hexagonal Ti3Co2Al3 (space group P-62m) / DFT (PBEsol) / heat of formation: -0.5 eV per atom
tetragonal SrCoZnGa2 (space group P4/mmm) / hybrid DFT (HSE06) / calculated energy band gap: 0.0 eV
monoclinic C4I2F6Te (space group C2/c) / rVV10 / heat of formation: -0.8 eV per atom
orthorhombic Hf3Zr3Ta2N2 (space group Fmmm), keeping the Zr3Ti3Ta2N2 lattice / DFT (PBEsol) / N(E) within ~0.2 eV of EF: 0.627 states/eV per atom
rhombohedral RbCrSe2 (space group R-3m), keeping the CsCrSe2 lattice / WC / largest on-site spin moment: 2.845 μB / magnetocrystalline anisotropy energy (positive for an easy axis): 0.010 meV/atom / MCA energy density (+ easy axis, − easy plane): 0.061 MJ/m³ / orbital part of the moment on the most strongly magnetic element: -0.004 μB
orthorhombic Sn2Si4C3Ge3 (space group Pmm2) / BEEF-vdW (remark: doubtful: it includes the strain energy of another functional's geometry) / heat of formation: 0.4 eV per atom
cubic Cs2PbF6 (space group Fm-3m) / SevenNet-l3i5 (machine-learned potential) (remark: without LO-TO splitting) / highest-frequency Γ mode without LO–TO splitting: 451 cm^-1
Cd2Hg3S2Se3 (space group Cm), -1.2% biaxial strain in the (100) plane / DFT (PBEsol) / total energy per atom referenced to zero strain: 1.875 meV/atom / mean in-plane normal stress in the tension-positive convention: -0.856 GPa
half-Heusler TiPtSn / DFT (r2SCAN) / V/N: 20 Å³ per atom [measured: volume 19.48 Å³/atom (diffraction)]
rhombohedral AgNi2AsO6 (space group R3), moments aligned ferromagnetically / DFT (PBEsol) / V/N: 10 Å³ per atom
MgZnO2 (space group I-42d), -0.75% biaxial strain in the (001) plane / DD-RSH-CAM / calculated minimum direct band gap: 5.389 eV [measured: MgZnO2 (alloy, P63mc): band gap 4.5 eV (film)]
orthorhombic Ga6AlN3As4 (space group Imm2) / DFT (r2SCAN) / heat of formation: -0.3 eV per atom
tetragonal Fe3Ni2 (space group P4/mmm), +1.6% uniaxial deformation along [100], cell otherwise fixed / hybrid DFT (HSE06) (remark: doubtful: the cells may be in different spin or electronic states, so their differences needn't come from the stated change) / net magnetization: 2.1 μ_B/atom [measured: unstrained Fe0.6Ni0.4 (alloy, Fm-3m): saturation moment per atom 1.78 μB (magnetisation)]
tetragonal Ba2UCuO6 (space group I4/mmm) / hybrid DFT (HSE06) / largest on-site spin moment: 0.743 μB
tetragonal Mn3Pd5 (space group P4/mmm), spin-paired calculation / DFT (LDA) / N(E) within ~0.4 eV of EF: 1.677 states/eV per atom
triclinic Li2Ba7Pb2P12O40 (space group P-1) / DFT (r2SCAN) / heat of formation: -2.7 eV per atom
Rb2NaSbO4 (space group I-4), on the lattice of K2NaSbO4 / DFT (PBEsol) / calculated energy band gap: 2.7 eV
Rb3ReH6 (space group Fm-3m), on the lattice of Cs3ReH6 / DFT (PBEsol) / N(E) within ~0.2 eV of EF: 0.655 states/eV per atom / degree of spin polarisation around EF: -100 % / largest on-site spin moment: 0.726 μB
monoclinic KTlIn2Cl4 (space group P2/m) / DFT (PBEsol) (remark: doubtful) / electron effective mass: 0.35 m_e
tetragonal ordered Mg0.125Zn0.875S (space group I-42m) / DFT (PBEsol) / harmonic average of the effective mass of holes over crystal directions: 0.390 m_e
tetragonal Dy2CuGa (space group P4/mmm), -2.25% uniaxial deformation along [001], cell otherwise fixed / HISS (remark: not the ground state) / N(E) within ~0.2 eV of EF: 0.473 states/eV per atom / degree of spin polarisation around EF: 9.12 % / largest on-site spin moment: 5.078 μB
orthorhombic Ag2CdGeS2Se2 (space group Fmm2) / MS2 / calculated energy band gap: 0.4 eV
monoclinic Ta3WB4 (space group Cm), Cm configuration / DFT (LDA) / N(E) within ~0.4 eV of EF: 0.284 states/eV per atom
tetragonal BaSnZrTiO6 (space group P4mm), -0.75% (001) biaxial strain / DFT (PBEsol) / total energy per atom referenced to zero strain: 0.689 meV/atom / mean in-plane normal stress in the tension-positive convention: -1.031 GPa
Cs2SnF4I2 (space group I4/mmm) / hybrid DFT (HSE06) / heat of formation: -2.2 eV per atom
monoclinic Cd3PCl3 (space group Pm) / DFT (PBEsol) / harmonic average of the effective mass of holes over crystal directions: 0.334 m_e / arithmetic mean of the Voigt and Reuss shear moduli: 7.07 GPa / E_VRH: 18.83 GPa / Poisson's ratio (Hill): 0.332 / longitudinal sound velocity vl (polycrystalline): 2.744 km s⁻¹
CoNiSn2 (space group P21/m) / DFT (r2SCAN) / mean distance between the tin site and the 12 closest atoms: 2.936 angstrom
tetragonal Co2NiPd (space group P4/nmm) / hybrid DFT (HSE06) / N(E) within ~0.2 eV of EF: 0.381 states/eV per atom / degree of spin polarisation around EF: -44.36 % / largest on-site spin moment: 2.230 μB
rhombohedral CoPd2PtSe6 (space group R-3) / HISS / calculated energy band gap: 0.0 eV
monoclinic InCu3Se2 (space group C2/m) / DFT (r2SCAN) / ρ_calc: 6.559 g/cm^3 / average nearest-neighbor distance: 2.526 angstrom / lattice parameter along the a axis: 14.73 angstrom / lattice parameter b: 3.861 angstrom / unit cell dimension c: 8.727 angstrom / β angle of the conventional unit cell: 109.1 °
CaZrNi2Sb2 (space group R3m) / DFT (LDA) / V/N: 19 Å³ per atom
ZrSi2GeO8 (space group Cm) / DFT (PBEsol) / harmonic average of the effective mass of holes over crystal directions: 2.615 m_e